With r2SCAN, we obtain for chalcopyrite copper gallium telluride an effective hole mass m_h* along the direction of largest mass of 0.45 m0, a VB1–VB2 splitting at the VBM of 0.05 eV, a minimum splitting between the top two valence bands near the VBM of 0.00 eV and an energy separation between the VBM and the opposite-spin valence band edge of 0.00 eV. As measured, CuGaTe2 (I-42d) has a hole mass of 0.65 m_e (powder, doped, 300 K, density-of-states mass from measured Seebeck and Hall data).
With r2SCAN, we obtain for indium monosulfide (InS) (Pnnm, #58) an effective hole mass m_h* along the direction of largest mass of 1.21 m0, a VB1–VB2 splitting at the VBM of 0.85 eV, a minimum splitting between the top two valence bands near the VBM of 0.51 eV and an energy separation between the VBM and the opposite-spin valence band edge of 0.00 eV.
With a calculation of effective masses (r2SCAN on HSE06's structure, without spin-orbit coupling), we obtain for CaSc2O4 (Cmce) (remark: or more) an effective hole mass m_h* along the direction of largest mass of 50 m0.
With r2SCAN, we obtain for breyite (calcium metasilicate) (P-1, #2) (remark: or more) an effective hole mass m_h* along the direction of largest mass of 50 m0.
With a calculation of effective masses (r2SCAN on HSE06's structure, without spin-orbit coupling), we obtain for Zr7O11N2 (P1, #1) (remark: or more) an effective hole mass m_h* along the direction of largest mass of 50 m0.
With r2SCAN, we obtain for Mg2Te3O8 (C2/c, #15) an effective hole mass m_h* along the direction of largest mass of 4.46 m0, a VB1–VB2 splitting at the VBM of 0.36 eV, a minimum splitting between the top two valence bands near the VBM of 0.12 eV and an energy separation between the VBM and the opposite-spin valence band edge of 0.00 eV.
With r2SCAN+rVV10, we obtain for CdSbSe2Cl (Pnma, #62) an effective hole mass m_h* along the direction of largest mass of 3.35 m0, a VB1–VB2 splitting at the VBM of 0.20 eV, a minimum splitting between the top two valence bands near the VBM of 0.00 eV and an energy separation between the VBM and the opposite-spin valence band edge of 0.00 eV.
Calculations on CuPt-ordered GaAs0.5P0.5 with r2SCAN yield an effective hole mass m_h* along the direction of largest mass of 0.86 m0, a VB1–VB2 splitting at the VBM of 0.00 eV, a minimum splitting between the top two valence bands near the VBM of 0.00 eV and an energy separation between the VBM and the opposite-spin valence band edge of 0.00 eV.
With r2SCAN+rVV10, we obtain for AgAl3As2Te2 (P-4m2) (remark: or more) an effective hole mass m_h* along the direction of largest mass of 50 m0.
Calculations on La2GaN3 (C2/c, #15) with r2SCAN yield an effective hole mass m_h* along the direction of largest mass of 3.07 m0, a VB1–VB2 splitting at the VBM of 0.13 eV, a minimum splitting between the top two valence bands near the VBM of 0.03 eV and an energy separation between the VBM and the opposite-spin valence band edge of 0.00 eV.